First-principles data

r²SCAN gives a neutral vacant palladium site (Va_Pd) (8-fold site) in LaPd₄Zn [#65] (36-atom cell) a mean outward shift of the defect site's first shell of neighbours of -0.060 Å and a largest shift of a host atom of 0.098 Å.

MACE-MPA-0 (machine-learned potential) gives Rb₂RuCl₄Br₂ [#139] (remark: without LO-TO splitting) a highest zone-center phonon frequency of 287 cm-1.

PBEsol predicts that Na₃BrI₂ [#139] has a volume of 30.7 Å³/atom.

optB86b-vdW predicts that TiW2Mn [F-43m] has a density of states within about 0.2 eV of the Fermi level of 0.628 states/eV per atom and a mean Fermi velocity of 4.580 10⁵ m/s.

r²SCAN+rVV10 gives CaNiAsN [#129] a density of states within about 0.2 eV of the Fermi level of 0.415 states/eV per atom.

vdW-DF3-opt2 gives a (100)-oriented surface of Zr₂NiCu [#11] (9.9 Å film) a work function of 4.08 eV.

optB88-vdW predicts that Ga4Ge2SeS [I-4] has a volume of 24.6 Å³/atom.

PET-OMAD-S (machine-learned potential) predicts that Pb2Sn2SeSTe2 [Pmm2] has a highest zone-centre vibration of the computed cell of 160.6 cm⁻¹.

DD-PBE0 predicts that Li2ZnGeSe4 [Pc] has a theoretical widest gap near the Fermi level of 3.159 eV and a theoretical gap between filled and empty levels of 3.159 eV. When it is measured, the band gap is 2.5 eV (powder, diffuse reflectance).

PBEsol predicts that a neutral C interstitial in HfRuGa5 [P4/mmm] (28-atom cell) has a density of states within about 0.4 eV of the Fermi level of 0.359 states/eV per atom.

optB88-vdW predicts that a silver substitutional on bismuth (Ag_Bi) (6-fold site) in BiNbO₄ [#2] (1 in 4) (remark: doubtful: it includes the strain energy of another functional's geometry) has a substitution energy of 4.35 eV.

PBEsol gives a manganese substitutional on iron (Mn_Fe) in D019 Fe₃Ga [#194] (1 in 18) a density of states within about 0.4 eV of the Fermi level of 0.842 states/eV per atom, a spin polarisation near the Fermi level of 4.11 %, a net spin moment of the cell of 35.9 μB and a largest spin moment on one atom of 2.133 μB.

r²SCAN predicts that a gallium substitutional on indium (Ga_In) in Au₅In [#123] (1 in 4) has a substitution energy of 0.26 eV.

r²SCAN predicts that Ga2AlB2As5 [Cm] has a theoretical smallest direct gap of 0.823 eV.

SevenNet-l3i5 (machine-learned potential) gives Au₆Ag₅Sn [#12] a volume of 18.5 Å³/atom.

HSE06 predicts that a gallium substitutional on tin (Ga_Sn) in La₃Sn₄Bi [#140] (1 in 16) has a density of states within about 0.4 eV of the Fermi level of 0.457 states/eV per atom.

r²SCAN+rVV10 predicts that MnNiCl₆ [#162] has a lattice constant a of 6.024 Å and a lattice constant c of 5.755 Å.

mBEEF predicts that an antimony substitutional on selenium (Sb_Se) (site 2 of 3) in a sheet of CuNb₂Se₆ (1 in 18) (remark: doubtful: it includes the strain energy of another functional's geometry) has a substitution energy of 1.33 eV.

HSE06 predicts that a neutral In-on-Ga antisite (site 2 of 3) in Sc2In3Ga3N8 [Cm] (32-atom cell) has a mean outward shift of the defect site's first shell of neighbours of 0.142 Å and a largest shift of a host atom of 0.163 Å.

r²SCAN predicts that the (110) surface of Ca5Mg4Y [P4/mmm] (5.5 Å film) has a theoretical band gap of 0.00 eV.

PBEsol predicts that Na₂BeGeCl₆ [#146] has a shear modulus (Hill average) of 6.37 GPa, a Young's modulus (Hill average) of 16.84 GPa, an elastic constant C11 of 28.48 GPa, an elastic constant C12 of 13.14 GPa, an elastic constant C13 of 11.19 GPa and an elastic constant C33 of 17.91 GPa.

HSE06 predicts that a (110)-oriented surface of TaW₂Mo [#225] (6.7 Å film) has a theoretical band gap of 0.00 eV.

r²SCAN+rVV10 gives a silicon substitutional on oxygen (Si_O) (next to 2 Mg and 2 Ti) in pseudobrookite MgTi₂O₅ (1 in 30) a substitution energy of 10.94 eV.

PET-MAD-S 1.6 (machine-learned potential) predicts that a (111)-oriented surface of Cs₂BiF₆ [#225] (21.5 Å film) has a surface energy of 0.12 J/m2.

r²SCAN gives a phosphorus substitutional on arsenic (P_As) in chalcopyrite CdSnAs₂ (1 in 20) a lattice constant a of 6.142 Å, a lattice constant c of 11.98 Å, a mean distance from the doped site to its 4 nearest neighbours of 2.566 Å and a change in volume per atom of -0.540 %.

r²SCAN gives a (100)-oriented surface of PtCuAl₄ [#12] (20.2 Å film) a density of states within about 0.2 eV of the Fermi level of 0.359 states/eV per atom.

PBEsol gives MgBeSi₂AsP₃ [#1] a theoretical band gap of 1.04 eV.

PET-OMAD-S (machine-learned potential) predicts that Al₅P₂AsSb₂ [#44] has a lowest optical phonon at the zone centre (negative if imaginary) of 57.92 cm⁻¹.

r²SCAN gives a lead substitutional on magnesium (Pb_Mg) in BaCa₄Mg [#123] (1 in 4) a lattice constant a of 4.066 Å, a lattice constant c of 15.39 Å, a mean distance from the doped site to its 8 nearest neighbours of 3.386 Å and a change in volume per atom of -0.736 %.

PBEsol predicts that an yttrium substitutional on calcium (Y_Ca) in Ca₂Nb₂O₇ [#227] (1 in 8) has a substitution energy of -1.09 eV.

r²SCAN gives a (0001)-oriented surface of TaZn₃ [#194] (20.0 Å film) a work function of 4.30 eV.

r²SCAN+rVV10 gives Ga₆TeSe₂S₃ [#156] a theoretical widest gap near the Fermi level of 0.427 eV and a theoretical gap between filled and empty levels of 0.427 eV.